We ran PBEsol on cubic potassium niobate (pressure: 6 GPa) and found that its highest zone-centre vibration of the computed cell is 923.8 cm⁻¹.
When orthorhombic Zn₅S₃SeTe (No. 44) (under biaxial strain of -1.5% in the (001) plane) is calculated with PET-OMAD-S (machine-learned potential), the energy relative to the unstrained cell is 2.523 meV/atom and the mean in-plane stress, positive in tension is -1.285 GPa.
We ran PBE on rhombohedral octalithium plumbate (No. 148) (+6.75% [11̄00]/[0001] shear strain) and found that its calculated band gap is 2.32 eV.
When MoSSe (P-3m1) is calculated with LDA, the calculated band gap is 0.50 eV. As measured, MoSSe (P3m1) has an optical gap of 1.68 eV (film, 1 layer, photoluminescence).
When cubic aluminum (No. 225) (face-centered cubic starting structure) is calculated with r2SCAN+rVV10, the elastic constant C44 is 46.35 GPa. Experiment gives Al (Fm-3m) a C44 of 28.2 GPa (300 K).
When TiMoN (R3m) is calculated with LDA, the volume is 11.8 Å³ per atom.
When cubic SiC₇ (No. 215) is calculated with PBE, the shear modulus (Hill average) is 337.9 GPa, the Young's modulus (Hill average) is 757.5 GPa, the elastic constant C11 is 711.1 GPa, the elastic constant C12 is 144.2 GPa and the elastic constant C44 is 379.9 GPa.
When hexagonal Ti₃Co₃Ge₂Si (No. 174) is calculated with SevenNet-0 (machine-learned potential), the elastic constant C44 is 65.52 GPa, the Poisson's ratio (Hill average) is 0.368, the longitudinal speed of sound in a polycrystal is 5.919 km/s, the transverse speed of sound in a polycrystal is 2.701 km/s and the elastic Debye temperature is 380.2 K.